Simulation summary

ZrNbCN (space group P4/mmm); PBEsol; Debye temperature derived from elastic moduli: 728.4 K
Pd (space group Im-3m); GFN1-xTB (tight binding); energy relative to fcc: 20.89 meV atom⁻¹
2H delafossite CuAlO2, (0001) biaxial strain, ε_∥ = -3.6%, ε_⊥ = 0; rigid-ion Morse (force field); lowest Γ-point phonon frequency excluding acoustic modes (imaginary reported as negative): -102.0 cm⁻¹
bct In; r2SCAN; atomic volume: 26.8 A^3/atom [experiment: volume 25.49 Å³/atom (diffraction)]
MoS2, sheet, uniaxial Δa/a_0 = +1% at fixed transverse dimensions, with a the shortest lattice vector; PBE; electron affinity (EA): 4.33 eV
MgInAlO4 (space group R3m, #160), +2% strain along [1-100], no Poisson relaxation; PBE+D3(BJ) (remark: doubtful); hole conductivity effective mass (directional harmonic mean): 2.788 m0
ScAlTe2H2 (space group Pmm2, #25), at 8 GPa; r2SCAN; electronic density of states near the Fermi level (within about 0.2 eV): 0.148 states/eV per atom
super-tetragonal BiFeO3, (001)-plane biaxial strain: +1.5%; rev-vdW-DF2; atomic volume: 13.2 A^3/atom [experiment: unstrained BiFeO3 (R3c): volume 12.47 Å³/atom (295 K, diffraction)]